First-principles data

Task: estimate the WC result for Ba2SrTi3O9 (space group Pm) (+1.2% biaxial strain in the (001) plane) (remark: doubtful).
Answer: hole mass (harmonic mean over directions) 1.176 m_e

Q: What does GGA-PBEsol give for CsCl-type cesium auride (8 GPa)?
A: The volume is 27.9 Å³/atom.
Experiment gives CsAu (Pm-3m) at ambient pressure a volume of 38.60 Å³/atom (293 K, diffraction).